Simulation summary

[DFT (r2SCAN)] Mg2Zr7 [P-31m]: average volume per atom = 23 Å³/atom
[DFT (r2SCAN)] K2TeClF5 [P21/c]: average volume per atom = 20 Å³/atom [expt.: volume 19.96 Å³/atom (diffraction)]
[r2SCAN+rVV10] Sr2UP3 [C2/m]: average volume per atom = 26 Å³/atom
[DFT (r2SCAN)] V12Ga3Sn [Pmmm]: average volume per atom = 14 Å³/atom
[DFT (r2SCAN)] Sc2Mg3Zr3 [Amm2]: average volume per atom = 23 Å³/atom
[DFT (r2SCAN)] Y2TiCo16 [R3m]: average volume per atom = 13 Å³/atom
[DFT (r2SCAN)] Y2HfZrP4 [P2/m]: average volume per atom = 20 Å³/atom
[DFT (r2SCAN)] ordered Ba0.5Sr0.5Zn [P4/mmm]: average volume per atom = 32 Å³/atom
[r2SCAN+rVV10] Ba3PbI2 [C2/c]: average volume per atom = 45 Å³/atom
[r2SCAN+rVV10] GaZr4S8 [R-3m]: average volume per atom = 23 Å³/atom
[r2SCAN+rVV10] C15H21NO2 [P-1]: average volume per atom = 8 Å³/atom
[DFT (r2SCAN)] Pd2Pt3Cu4 [C2/m]: average volume per atom = 14 Å³/atom
[DFT (r2SCAN)] Hf3IrPd2Al3 [P-62m]: average volume per atom = 17 Å³/atom
[DFT (r2SCAN)] HfFe4B2 [P42/mnm]: average volume per atom = 11 Å³/atom
[DFT (r2SCAN)] Na2CuBe2O4 [C2/m]: average volume per atom = 11 Å³/atom
[DFT (r2SCAN)] EuZnSbF [P4/nmm]: average volume per atom = 21 Å³/atom
[r2SCAN+rVV10] Cs3Bi2P3S12 [P21/c]: average volume per atom = 28 Å³/atom
[DFT (r2SCAN)] CuMg2Se3 [P63/mcm]: average volume per atom = 21 Å³/atom
[DFT (r2SCAN)] Nb6Pd5Au [Immm]: average volume per atom = 16 Å³/atom
[DFT (r2SCAN)] K3Na2TcO6 [C2/m]: average volume per atom = 14 Å³/atom
[DFT (r2SCAN)] Co4Al [I4/m]: average volume per atom = 11 Å³/atom
[r2SCAN+rVV10] Sr2EuTe3 [P-3m1]: average volume per atom = 36 Å³/atom
[DFT (r2SCAN)] Sr3Cu2As4 [C2/m]: average volume per atom = 24 Å³/atom
[DFT (r2SCAN)] Li4SnP6O18 [P1]: average volume per atom = 12 Å³/atom
[DFT (r2SCAN)] Tl2ScInO6 [R3]: average volume per atom = 13 Å³/atom
[DFT (r2SCAN)] Y5Co2Te [I4/mcm]: average volume per atom = 25 Å³/atom
[r2SCAN+rVV10] Eu2Ge2Se5 [P21/c]: average volume per atom = 26 Å³/atom [expt.: volume 26.07 Å³/atom (diffraction)]
[DFT (r2SCAN)] NiPdSe3 [P21/m]: average volume per atom = 21 Å³/atom
[DFT (r2SCAN)] CaTi2SnO6 [Amm2]: average volume per atom = 13 Å³/atom
[r2SCAN+U] ThPuO4 [R-3m]: average volume per atom = 14 Å³/atom
[DFT (r2SCAN)] lithium tetracyanoborate [P-43m]: average volume per atom = 17 Å³/atom
[DFT (r2SCAN)] In3AlF6 [Fmmm]: average volume per atom = 17 Å³/atom